First-principles data

[PBEsol+D3] AlIn2N3 (space group Cmc21), +0.75% biaxial strain in the (100) plane: volume = 14 Å³ per atom
[GW (G₀W₀@LDA)] NaI (space group Fm-3m), +2.4% biaxial strain in the (110) plane, other dimensions held: calculated smallest direct gap = 5.498 eV [measured: unstrained NaI (Fm-3m): band gap = 5.9 eV]
[RPBE] CoPd (space group P-6m2), +2.4% uniaxial strain along [11-20]: density of states within about 0.2 eV of the Fermi level = 1.006 states/eV per atom, mean Fermi velocity = 3.336 10⁵ m/s, spin polarisation near the Fermi level = -73.37 %, largest spin moment on one atom = 1.969 μB [measured: unstrained Co0.5Pd0.5 (alloy, Fm-3m): ordered moment = 1.97 μB (for Co, magnetic diffuse neutron scattering)]
[PBE+D3] ZnLiN (space group F-43m): lowest optical phonon at the zone centre (negative if imaginary) = 390.7 cm⁻¹
[PBEsol] Hg2MgTe3 (space group I-4m2), -0.8% uniaxial strain along [110]: energy relative to the unstrained cell = 0.152 meV/atom, uniaxial stress, positive in tension = -0.173 GPa
[r2SCAN] murashkoite (FeP) (remark: doubtful): density of states within about 0.2 eV of the Fermi level = 0.102 states/eV per atom
[PBE] TiZrHf2O8 (space group P-4m2) (remark: doubtful: the differences between the cells may be largely numerical noise or rounding): mean electron effective mass = 1.33 electron masses
[SevenNet-0 (machine-learned potential)] GaBiO3 (space group I4/mcm): formation energy = -1.5 eV per atom
[PW91] CrTiSb2 (space group P-3m1) (remark: doubtful): net magnetic moment = 0.5 μB per atom
[LDA] cuprite Cu2O: bulk modulus = 141 GPa [measured: bulk modulus = 111.96 GPa (Cu2O type, adiabatic, Hill average from single-crystal elastic constants, ultrasonic pulse)]
[r2SCAN] MoTiCrN3 (space group P3m1), on the lattice of CrTiZrN3: density of states within about 0.2 eV of the Fermi level = 0.416 states/eV per atom, spin polarisation near the Fermi level = -9.54 %, largest spin moment on one atom = 2.844 μB
[PBE] NiY3B4 (space group Immm): lattice constant a = 3.897 Å, lattice constant b = 4.849 Å, lattice constant c = 13.17 Å